Computed values

CoNi2Si6 (Immm), at 10 GPa by r2SCAN meta-GGA => distance from nickel to the furthest atom in its first coordination sphere 2.289 angstrom, volumetric change -4.715 %
Sn$_{3}$Ge$_{3}$N$_{8}$ (C2), under uniaxial strain of +1% in the [100] direction by r2SCAN meta-GGA (remark: doubtful) => m$_{h}$* (harmonic average over directions) 1.531 m₀
MoW (Cmme) by MACE-MPA-0 (machine-learned potential) (remark: without LO-TO splitting) => highest-frequency Γ mode without LO–TO splitting 233 cm^-1
fluorite-type In$_{2}$Au by SevenNet-0 (machine-learned potential) => atomic volume 25.0 A^3/atom [lab value: volume 22.91 Å³/atom (diffraction)]
CdCs2O6SSe (R3m), at 3 GPa by HSE06@PBE => calculated E$_{g}$ (direct) 5.175 eV
Cr$_{4}$CAsP (P$\bar{6}$2m) by DFT (PBE) => maximum spin magnetic moment on a single atom 0.010 Bohr magnetons
Ta$_{7}$Ti (P2/m) by EAM (force field) => atomic volume 18.0 A^3/atom
Sn$_{2}$AgAu (Imm2) by PET-OMat-S (machine-learned potential) => formation energy per atom -0.10 eV atom⁻¹